First-principles data

Crystal & Space group & Case & experiment & Method & Remark & Result \\
\hline
yttrium niobate & #4 & - & - & DFT-LDA & doubtful: it includes the strain energy of another functional's geometry & heat of formation -3.50 eV per atom \\
Pt₂GeSi & #31 & - & - & SevenNet-l3i5 (machine-learned potential) & - & heat of formation -0.60 eV per atom \\
Li₄Ta₃NbO₁₂ & #146 & - & - & DFT (PBEsol) & - & volume per atom 10.5 Å³ per atom \\
orthorhombic osmium diboride & - & - & - & r²SCAN+rVV10 & - & electronic DOS in a window of about ±0.2 eV centered on the Fermi energy 0.186 states/eV per atom \\
(112̄0) B₂NP surface & #160 & slab thickness = 8.6 Å & - & rSCAN & - & valence band maximum below the vacuum level 5.07 eV \\
Ga₃Te₂Se & - & isolated sheet & - & hybrid DFT (HSE06) & - & E_vac − E_CBM 3.22 eV \\
(001) indium niobate surface & #13 & slab thickness = 10.4 Å & - & PW91 & doubtful: it includes the strain energy of another functional's geometry & surface energy per unit area 1.20 J/m² \\
(112̄0) Ga₂AsBi surface & #160 & slab thickness = 10.5 Å & - & revPBE & - & E_vac − E_CBM 3.65 eV \\
wurtzite SiGe & #186 & - & - & DFT (PBE) & - & stiffness matrix element C44 44.76 GPa; Poisson's ratio νH in the Hill approximation 0.199; isotropic aggregate VP 6.239 km s⁻¹; polycrystalline shear wave velocity 3.824 km s⁻¹; ΘD (elastic) 449.1 K \\
fcc gold & - & Zn_Au, 1-in-27 replacement & - & DFT (PBEsol) & - & unit-cell edge length a 4.095 Å; average bond length at the dopant site (12 nearest neighbors) 2.862 Å; change in average atomic volume -0.643 % \\
(112̄0) PtNiCuAl₂ surface & #156 & slab thickness = 4.1 Å & - & DFT (PBEsol) & - & electronic DOS in a window of about ±0.2 eV centered on the Fermi energy 0.490 states/eV per atom \\
CsK3Se5S & P1 & - & - & hybrid DFT (HSE06) & - & calculated energy band gap 1.68 eV \\
Ge4BiSb3Te10 & Pm & - & - & DFT (r2SCAN) & doubtful: the k-mesh, or the interpolation on it, may be too coarse & volume per atom 32.5 Å³ per atom \\
γ-gallium selenide & #160 & P_Se (site 2 of 2), 1-in-14 replacement & - & DFT-LDA & doubtful: it includes the strain energy of another functional's geometry & energy of substitution 1.31 eV \\
Sb2Se3 & Pnma & sheet, 2 layers & Sb2Se3 (orthorhombic, Pbnm setting, Pnma): ionisation energy 5.13 eV ((100) face, XPS valence band edge and secondary electron cut-off) & DFT-LDA & - & valence band maximum below the vacuum level 5.02 eV \\
AuAl & #11 & - & AuAl (β): formation enthalpy -77.4 kJ/mol & PET-OMat-S (machine-learned potential) & - & heat of formation -0.42 eV per atom \\
(010) InGaAl₂N₄ surface & #8 & slab thickness = 6.5 Å & - & DFT (PBEsol) & - & surface energy per unit area 1.83 J/m² \\
(101̄0) NiCuSb₂ surface & #164 & slab thickness = 10.5 Å & - & DFT (r2SCAN) & - & surface energy per unit area 0.73 J/m² \\
HfZrSe₄ & #11 & isolated sheet, layer number N = 1 & - & HSE06@PBE & - & E_vac − E_CBM 4.66 eV \\
stannite-type Cu₂HgSnS₄ & - & V_Sn⁰, 32-atom host supercell & - & DFT (PBE) & - & mean radial shift ⟨Δr⟩ of the defect's first neighbours (negative if inward) -0.149 Å; largest displacement magnitude among host-lattice atoms 0.397 Å \\
AgPbSn & Fmmm & (110) surface, 9.9 Å film & - & DFT-LDA & doubtful: it includes the strain energy of another functional's geometry & surface energy per unit area 0.68 J/m² \\
β-magnesium chloride & #164 & V_Cl⁰, 27-atom host supercell & undoped MgCl2 (R-3m): band gap 9.2 eV & HSE06@PBE & - & calculated largest energy gap near the Fermi level 3.822 eV; calculated energy gap between occupied and unoccupied states 1.550 eV; cell spin magnetic moment 1 μB; max. atomic spin moment ms 0.034 μB \\
CoPtCu & #156 & - & - & MACE-MPA-0 (machine-learned potential) & - & volume per atom 13.2 Å³ per atom \\
AgAu4In5 & Pm & - & - & PET-MAD-S 1.6 (machine-learned potential) & - & heat of formation -0.17 eV per atom \\